formula	symmetry	system	method	remark	calculated lowest direct bandgap [eV]	expt.
SrSc2O4	Fd-3m	-	HSE06	-	5.730	-
WO3	P-42_1m	under biaxial strain of -1.5% in the (100) plane	PBEsol	-	1.510	unstrained WO3 (P21/c): smallest direct gap = 3.5 eV (direct optical gap, photoelectrochemical)
alpha-CaF2	-	[111] axis strained uniaxially by -0.75%	GW (G₀W₀@r2SCAN)	-	11.15	unstrained CaF2 (Fm-3m): smallest direct gap = 12.1 eV (far-UV reflectance)
SnGe7	I-42m	-	HSE06	doubtful	0.299	SnGe7 (alloy, Fd-3m): band gap = 0.46 eV (film, 295 K, photoluminescence peak)